DFT results

* hexagonal YTaN2 in No. 194, compare: mixture: PBEsol V0 (PBEsol) 11.82 Å³ per atom, E_form at the PBEsol level -1.629 eV per atom
* orthorhombic Ta2OsB2 in No. 65: PBE D_calc 15.93 g/cm3, E_hull (compound itself excluded from the hull) 21 meV per atom, cohesion energy 8.07 eV per atom, density of states at the Fermi energy 0.58 per eV per atom
* rhombohedral Pt2Te3 in No. 166, non-spin-polarized: optB86b-vdW cell volume per atom 23.7 Å³ per atom
* tetragonal NaFeSb in No. 129: r²SCAN+rVV10 calculated E_gap 0.44 eV
* orthorhombic V3TcB4 in No. 25: r2SCAN calculated E_gap 0.00 eV
* cubic spinel CoFe2O4: PBE D_calc 5.39 g/cm3, E_hull (compound itself excluded from the hull) 71 meV per atom, cohesion energy 5.01 eV per atom, density of states at the Fermi energy 0.88 per eV per atom; vs lab value: density = 5.29 g/cm³ (spinel, X-ray density)
* monoclinic KScTi2O6 in No. 7: r²SCAN+U cell volume per atom 11.4 Å³ per atom
* orthorhombic Ca2InN in No. 63: r2SCAN D_calc 3.95 g/cm3, E_hull (compound itself excluded from the hull) -19 meV per atom, cohesion energy 3.68 eV per atom, density of states at the Fermi energy 0.28 per eV per atom; vs lab value: Ca2InN (orthorhombic): density = 3.915 g/cm³ (single crystal, 160 K, X-ray density from lattice parameters)
* trigonal PtAl2I2 in No. 164: r²SCAN+rVV10 compression modulus 32 GPa
* hexagonal La2YCl9 in No. 173: r2SCAN enthalpy of formation -2.66 eV per atom
* hexagonal KBaBi in No. 189: HSE06 cell volume per atom 45.4 Å³ per atom
* LaFe3N4 in I-42m: r2SCAN maximum local magnetic moment 3.15 Bohr magnetons, net magnetization 0.00 T, magnitude of the spin polarization at the Fermi level 0.0 %
* LiCdI3 in P-3m1: r²SCAN+rVV10 enthalpy of formation -0.91 eV per atom
* hexagonal NiMo2O7 in No. 194: r²SCAN+U (remark: the magnetic order is undecided) maximum local magnetic moment 1.72 Bohr magnetons, net magnetization 0.11 T, magnetic energy difference ΔE = E_other − EFM (lowest-energy other order) 0.0 meV per magnetic atom
* hexagonal Li2FeN in No. 191: r2SCAN total magnetic moment per atom 0.00 μ_B/atom
* Cu2(PO4)F in C2/c: r2SCAN calculated smallest valence-to-conduction band separation at the same k-point 1.19 eV
* hexagonal Hf2V3Ga in No. 194: r2SCAN D_calc 9.59 g/cm3
* ThRhSi in I41md: r2SCAN cell volume per atom 20.8 Å³ per atom
* CaCdO2 in P63/mmc: r²SCANh calculated smallest valence-to-conduction band separation at the same k-point 3.35 eV, D_calc 5.76 g/cm3; vs lab value: Cd0.5Ca0.5O (alloy, Fm-3m): optical gap = 2.83 eV
* KCaFe4As4 in P4/mmm: r2SCAN D_calc 5.00 g/cm3, cohesion energy 3.78 eV per atom, density of states at the Fermi energy 0.56 per eV per atom
* hexagonal Tm2S3 in No. 182: r2SCAN cell volume per atom 24.1 Å³ per atom; vs lab value: Tm2S3 (R-3c): volume = 24.11 Å³/atom (diffraction)
* trigonal Cs3Cu3Sb2 in No. 164: HSEsol total magnetic moment per atom 0.00 μ_B/atom
* Na2C2 in P63/mmc: r2SCAN D_calc 1.78 g/cm3, E_hull (compound itself excluded from the hull) 224 meV per atom; vs lab value: Na2C2 (I41/acd): density = 1.575 g/cm³ (288 K)
* LiSr2NiO6 in Fm-3m: r2SCAN D_calc 4.97 g/cm3, cohesion energy 4.41 eV per atom, density of states at the Fermi energy 0.85 per eV per atom
* rhombohedral CsGdS2 in No. 166: PBE D_calc 4.88 g/cm3, E_hull (compound itself excluded from the hull) -153 meV per atom, cohesion energy 4.48 eV per atom
* cubic CsPdF3 in No. 221: r2SCAN cell volume per atom 16.7 Å³ per atom
* Na3Fe4O8 in P-4: r²SCAN+U calculated E_gap 0.56 eV
* CsCl-type TmIr: r2SCAN cell volume per atom 18.9 Å³ per atom; vs lab value: volume = 18.85 Å³/atom (diffraction)
* tetragonal Mo2B, non-spin-polarized: r2SCAN enthalpy of formation -0.33 eV per atom; vs lab value: Mo2B (I4/mcm): formation enthalpy = -25.5 kcal/mol (298 K)
* monoclinic ZrIBr in No. 11: HSEsol enthalpy of formation -1.29 eV per atom
* orthorhombic K2NiP2 in No. 63: r²SCANh cell volume per atom 24.4 Å³ per atom; vs lab value: volume = 24.76 Å³/atom (diffraction)
* TlLu(SeO3)2 in P-3m1: HSE06 calculated E_gap 4.68 eV